Ce2Te7O17Cl2 (P2/c): calculated and measured properties

Volume. Calculations give 17.67 Å³/atom with DFT (r2SCAN). Measurements give 17.18 Å³/atom (100 K, diffraction).